[PBE0] beta-HfB2O5: calculated bandgap energy = 7.1 eV
[vdW-DF3-opt2] CsBi4Te6 (C2/m): calculated bandgap energy = 0.3 eV; vs experiment: band gap = 0.08 eV (approximate)
[DFT-PBE] orthorhombic ZnSiN2 (Pna21): calculated bandgap energy = 3.2 eV
[HSE06+D3] orthorhombic Cs3Cu2I5 (Pnma): calculated bandgap energy = 4.0 eV; vs experiment: band gap = 3.8 eV (single crystal)
[vdW-DF2] CsCl-type TlI (Pm-3m): calculated bandgap energy = 1.9 eV; vs experiment: TlI (Cmcm): band gap = 2.87 eV (single crystal, 2 K, polarised reflectance)
[rev-vdW-DF2] zircon-type YbPO4: calculated bandgap energy = 0.0 eV
[G0W0 from PBE] SrAl2O4 (P21), on the r2SCAN structure: calculated bandgap energy = 7.0 eV; vs experiment: optical gap = 6.5 eV (onset of fundamental absorption in VUV spectra)
[DFT-HSE06] Zn2P2S6 (C2/m): calculated bandgap energy = 3.2 eV; vs experiment: optical gap = 3.4 eV